Measurements on Ba2SiO4 (Pnma) find a formation enthalpy of -2287.8 kJ/mol (298 K). r²SCAN0 gives orthorhombic barium orthosilicate (Pnma, orthorhombic) a formation energy of -3.3 eV/atom.
rev-vdW-DF2 gives Na2In2GeS6 (Cc) a formation energy of -0.8 eV/atom.
DFT-PBE gives orthorhombic lanthanum gallate (Pnma, orthorhombic) a formation energy of -2.6 eV/atom.
In experiments on CoP3 (Im-3), the formation enthalpy is -65 kcal/mol (298 K). OFR2 gives cobalt triphosphide (Im-3, cubic) a formation energy of -0.6 eV/atom.
Experiment gives YSb (Fm-3m) a formation enthalpy of -50 kcal/mol (NaCl type). HSEsol predicts that rock salt yttrium antimonide has a formation energy of -1.4 eV/atom.
Experimentally, MgB4 (Pnma) has a formation enthalpy of -25.1 kcal/mol (298 K, high-temperature equilibrium). r²SCAN+rVV10 gives magnesium tetraboride (Pnma, orthorhombic) a formation energy of -0.2 eV/atom.
Experimentally, Ge3N4 (phase not stated) has a formation enthalpy of -15.1 kcal/mol (298 K). revPBE predicts that spinel germanium(IV) nitride has a formation energy of 0.3 eV/atom.
Measurements on KClO4 (Pnma) find a formation enthalpy of -432.8 kJ/mol (298.15 K, evaluated thermochemical table). HSEsol predicts that orthorhombic potassium chlorate(VII) has a formation energy of -0.7 eV/atom.
Experiment gives BaCO3 (Pnma) a formation enthalpy of -2.5212 eV/atom (witherite, 298 K). BLYP gives witherite (BaCO3) (Pnma) a formation energy of -2.3 eV/atom.
When GaP (F-43m) is measured, the formation enthalpy is -101 kJ/mol. HSE06+D3 gives zinc-blende GaP (F-43m) a formation energy of -0.5 eV/atom.
Experiment gives SnO (P4/nmm) a formation enthalpy of -285.8 kJ/mol (romarchite). r²SCAN+rVV10 predicts that alpha-stannous oxide has a formation energy of -1.4 eV/atom.
RPBE predicts that LuCo3B2 (P6/mmm, hexagonal) has a formation energy of -0.5 eV/atom.
In the lab, RbSb (P212121) shows a formation enthalpy of -100 kJ/mol (298.15 K, National Bureau of Standards selected value). AM05 gives RbSb (P2_12_12_1, orthorhombic) a formation energy of -0.4 eV/atom.
Measurements on FeSO4·H2O (C2/c) find a formation enthalpy of -1243 kJ/mol for FeH2SO5, or -1.432 eV/atom (298.15 K, compiled experimental value). revTPSS gives kieserite-type FeSO4·H2O a formation energy of -1.1 eV/atom.
OFR2 gives tetragonal Na3SbS4 (P-421c) a formation energy of -0.8 eV/atom.
DFT (LDA) predicts that tetragonal bismuth oxide iodide (P4/nmm, tetragonal) has a formation energy of -1.1 eV/atom.
DFT-PBEsol gives Tl2CdSnSe4 (I-42m, tetragonal) a formation energy of -0.4 eV/atom.
revTPSS predicts that zirconium dodecaboride (Fm-3m, cubic) has a formation energy of -0.2 eV/atom.
r²SCAN+rVV10 predicts that Heusler Pd2TiSn (Fm-3m, cubic) has a formation energy of -0.6 eV/atom.
DFT-r2SCAN gives MnGeP2 (I-42d) a formation energy of -0.3 eV/atom.
Measurements on Na2SiO3 (Cmc21) find a formation enthalpy of -1561.5 kJ/mol (orthorhombic, 298 K). rev-vdW-DF2 gives sodium metasilicate (Cmc2_1, orthorhombic) a formation energy of -2.5 eV/atom.
vdW-DF-cx gives half-Heusler HfCoSb (F-43m, cubic) a formation energy of -0.7 eV/atom.
In the lab, CoBr2 (P-3m1) shows a formation enthalpy of -232.2 kJ/mol, or -0.8022 eV/atom. PET-OMATPES (a learned potential that was trained on r²SCAN), at its own relaxed structure and not DFT's gives CoBr2 (P-3m1) a formation energy of -0.7 eV/atom.
Measurements on BaWO4 (I41/a) find a formation enthalpy of -1703 kJ/mol (298 K). r²SCAN+rVV10, corrected for spin-orbit coupling gives scheelite-type BaWO4 (I41/a) a formation energy of -2.9 eV/atom.